{"formula": "BaBi5", "sg": "Immm", "xc": "r²SCAN+rVV10", "real part ε1 of the complex permittivity for 633 nm light": -13, "optical dielectric constant (imaginary part, 633 nm)": 20}
{"formula": "tetragonal La₄Cu₃Sb₈", "sg": "No. 115", "xc": "r²SCAN+rVV10", "atomic volume [Å^3/atom]": 26.1}
{"formula": "Cs2Cu2P6O18·8H2O", "sg": "P-1", "xc": "r²SCAN+U", "E_form [eV atom⁻¹]": -1.73}
{"formula": "L10 CoNi", "xc": "r²SCAN", "magnetic moment on the cobalt atom [μ_B]": 2.00, "magnetic moment on the nickel atom [μ_B]": 0.78, "measured": "CoNi (alloy, Fm-3m): ordered moment = 1.8 μB (for Co, neutron diffuse scattering); CoNi (Fm-3m): ordered moment = 0.6 μB (for Ni, neutron diffraction)"}
{"formula": "cubic CoPd₃", "sg": "No. 221", "xc": "r²SCAN", "net magnetization [T]": 0.64, "spin polarization P at the Fermi energy [%]": -57, "measured": "CoPd3 (alloy, Fm-3m): saturation moment per atom = 0.85 μB (magnetic induction)"}
{"formula": "tetragonal V₅MoRu₄", "sg": "No. 123", "xc": "r²SCAN", "logarithmic volume derivative of the magnetic moment": 4.92, "K [GPa]": 249}
{"formula": "tetragonal FrEuCl₃", "sg": "No. 127", "xc": "r²SCAN+rVV10 shifted to the HSE06 gap", "direct optical absorption onset E_onset at 1 μm⁻¹ [eV]": 3.24, "calculated absorption onset energy minus bandgap [eV]": 0.33, "direct optical absorption onset E_onset at 10 μm⁻¹ [eV]": 4.39, "linear absorption coefficient (direct transitions, 589 nm) [per μm]": 0.00, "ideal solar cell efficiency for a 0.5 μm thick absorber with direct absorption only [%]": 2.6}
{"formula": "NiSn2", "sg": "Cmce", "xc": "r²SCAN", "wavelength at the reflectance minimum [nm]": 430, "R_min at the reflectivity dip [%]": 56}
{"formula": "C8H8Cd2N16", "sg": "P21/c", "xc": "r²SCAN+rVV10", "number of electrons in occupied 4d states per Cd atom": 10, "cadmium 4d band centre (filled states only, valence band top at zero) [eV]": -6.59, "number of electrons in occupied 2p states per C atom": 2.2, "carbon 2p band centre (filled states only, valence band top at zero) [eV]": -5.70, "number of electrons in occupied 2p states per N atom": 3.6, "nitrogen 2p band centre (filled states only, valence band top at zero) [eV]": -4.47}
{"formula": "monoclinic HgSb₂S₄", "sg": "No. 12", "xc": "r²SCAN+rVV10 shifted to the HSE06 gap", "calculated absorption onset energy minus bandgap [eV]": 0.48, "direct optical absorption onset E_onset at 10 μm⁻¹ [eV]": 2.43, "linear absorption coefficient (direct transitions, 589 nm) [per μm]": 0.32, "ideal solar cell efficiency for a 0.5 μm thick absorber with direct absorption only [%]": 15.2}
{"formula": "hexagonal Ti₂RhPdGa₂", "sg": "No. 187", "xc": "r²SCAN", "interband contribution to ε2 at 0.5 eV": 54, "interband contribution to ε2 at 0.75 eV": 56, "interband contribution to ε2 at 1 eV": 42, "interband contribution to ε2 at 1.25 eV": 33, "interband contribution to ε2 at 1.5 eV": 24, "interband contribution to ε2 at 2 eV": 20}
{"formula": "triclinic Cs₂FeBr₄", "sg": "No. 2", "xc": "r²SCAN+U+rVV10", "energy above hull (E_hull) [meV/atom]": 22, "mass density [g/cc]": 4.06}